Simulation summary

| Compound | Space group | Method | Remark | Result | measured |
|---|---|---|---|---|---|
| Ba2BiInS5 | Cmc21 | DFT-HSE06 | - | calculated E_g (direct) 2.80 eV | - |
| ErAu2 | I4/mmm | revPBE | - | atomic volume 21.2 Å^3/atom | volume = 19.94 Å³/atom (diffraction) |
| Magnéli phase V4O7 | - | MS2 | - | calculated E_g (direct) 0.38 eV | band gap = 0.15 eV |
| farringtonite (Mg3(PO4)2) | - | HSE06+D3 | - | formation enthalpy -2.79 eV/atom | formation enthalpy = -3780.7 kJ/mol, or -3.0141 eV/atom (farringtonite, 298 K) |
| orthorhombic OsB2 | - | rev-vdW-DF2 | - | atomic volume 9.2 Å^3/atom | volume = 9.14 Å³/atom (diffraction) |
| wolframite-type MgMoO4 | P2/c | DFT-r2SCAN | of the electrons alone, at long wavelengths | refractive index 2.11; birefringence magnitude 0.264 | MgMoO4 (C2/m): refractive index = 1.82 (powder, at 589 nm, least principal value, grain immersion in white light) |
| orthorhombic K3SbS4 | - | r²SCAN0 | - | cell length a 10.705 angstrom; length of lattice vector b 11.367 angstrom; lattice parameter c 7.704 angstrom | a = 10.712, b = 11.289, c = 7.705 Å (diffraction, on the paper's own axes) |
| palmierite-type Ba3V2O8 | - | revPBE | the highest of several in any direction | LO(Γ) frequency 891 cm⁻¹ | - |